Computed values

Q: What does DFT (PBEsol) give for NbZrRuC [P-6m2, hexagonal] (on the lattice of NbMoRuC)?
A: The density of states within about 0.2 eV of the Fermi level is 0.533 states/eV per atom.

Task: estimate the DFT (PBEsol) result for MoB [P-6m2, hexagonal].
Answer: bulk modulus 275 GPa
As measured, MoB (I41/amd) has a bulk modulus of 311 GPa (powder, angle-dispersive X-ray diffraction in a diamond anvil cell).